Computed values

formula  space group  case  functional  remark  result  measured
LiBeAs  P4/nmm  +1.5% biaxial strain in the (100) plane  HSE06@PBE  -  calculated band gap 1.6 eV  -
B1 silver monochloride  -  -  DD-r2SCANH  -  calculated band gap 3.2 eV  band gap = 3.0 eV
MgLa2Y  P4mm  +1.6% biaxial strain in the (001) plane, other dimensions held  HSE06 hybrid DFT  -  lowest optical phonon frequency at Γ (imaginary shown as negative) 64.48 1/cm  -
Ta$_{3}$NbAsP$_{3}$  Cm  -  r2SCAN meta-GGA  -  atomic volume 16 Å3/atom  -
Cd3InAlS6  R3m  -  HSE06+D3(BJ)  -  electron effective mass 0.17 m₀  -
TiRhAl$_{6}$  P4/mmm  -  rSCAN  -  DOS near E$_{F}$ (about ±0.2 eV) 0.267 states/eV per atom  -
Ta$_{2}$Ru$_{2}$VN$_{5}$  P$\bar{6}$m2  -  r2SCAN meta-GGA  -  DOS near E$_{F}$ (about ±0.2 eV) 0.616 states/eV per atom  -
LiTaPtZn  F$\bar{4}$3m  -  RPA@r2SCAN  -  formation energy from the elements -0.5 eV atom⁻¹  -
BaSrCrTaO$_{6}$  F$\bar{4}$3m  at 6 GPa  PBEsol+DMFT  not the ground state  largest long-lived d-shell local moment in the paramagnetic state 2.875 Bohr magnetons; largest instantaneous d-shell magnetic moment 3.031 Bohr magnetons  -
AuAg$_{3}$  I4/mmm  -2% biaxial strain in the (001) plane  r2SCAN+D3(BJ)-ATM  -  calculated band gap 0.0 eV  -
GaB4As4Sb  Imm2  -  HSE06 hybrid DFT  -  electron effective mass 0.31 m₀  -
Cs$_{2}$TiBr$_{5}$I  I4mm  -0.5% biaxial strain in the (110) plane  r2SCANh+SOC  -  calculated band gap 1.8 eV  -
Al$_{2}$Se$_{2}$S  Cm  -  rVV10  doubtful  direction-averaged hole mass m$_{h}$ (harmonic mean) 0.789 m₀  -
TaHfWMo  F$\bar{4}$3m  -  r2SCAN meta-GGA  -  total EPC strength λ 0.725; mean free path l$_{e}$ of conduction electrons at 300 K 4.684 nm  -
ScV$_{2}$N  Cmmm  -  DFT (PBEsol)  -  Poisson's ratio ν$_{H}$ in the Hill approximation 0.342; aggregate compressional wave velocity V$_{P}$ 6.711 km s⁻¹; aggregate shear-wave velocity V$_{S}$ 3.289 km s⁻¹; Debye temperature derived from elastic moduli 470.2 K  -
CoIr$_{5}$  P4/mmm  -  HSE06 hybrid DFT  without LO-TO splitting  highest Γ-point phonon frequency 246 1/cm  -
Mg$_{4}$AlNbO$_{8}$  F$\bar{4}$3m  -  HSE06 hybrid DFT  -  calculated band gap 5.3 eV  -
InGa$_{3}$AlN$_{5}$  R3m  -  DFT (PBEsol)  -  direction-averaged hole mass m$_{h}$ (harmonic mean) 0.488 m₀  -
Ag$_{5}$In  P$\bar{6}$2m  -  DFT (PBEsol)  without LO-TO splitting  highest Γ-point phonon frequency 170 1/cm  -
ZrCo$_{2}$As$_{2}$  I4/mmm  -  DFT (PBEsol)  without LO-TO splitting  highest Γ-point phonon frequency 329 1/cm  -
Ba$_{2}$CoGa  R3m  -  PBEsol+DMFT  -  largest long-lived d-shell local moment in the paramagnetic state 0.356 Bohr magnetons; largest instantaneous d-shell magnetic moment 1.449 Bohr magnetons; quasiparticle mass enhancement 1.269  -
rutile-type ruthenia  -  +1% uniaxial strain along [100]  PBEsol+DMFT  -  largest long-lived d-shell local moment in the paramagnetic state 0.678 Bohr magnetons; largest instantaneous d-shell magnetic moment 1.668 Bohr magnetons; quasiparticle mass enhancement 1.711  -
TaMnIrAl  F$\bar{4}$3m  +1.5% uniaxial strain along [111], other dimensions held  DFT (PBEsol)  without LO-TO splitting  highest Γ-point phonon frequency 314 1/cm  -
Ge3Si5  P-4m2  +3.6% biaxial strain in the (110) plane  PET-OMat-S (machine-learned potential)  -  E(ε) − E(0) 23.14 meV/atom; half-trace of the in-plane stress tensor (compression negative) 4.545 GPa  -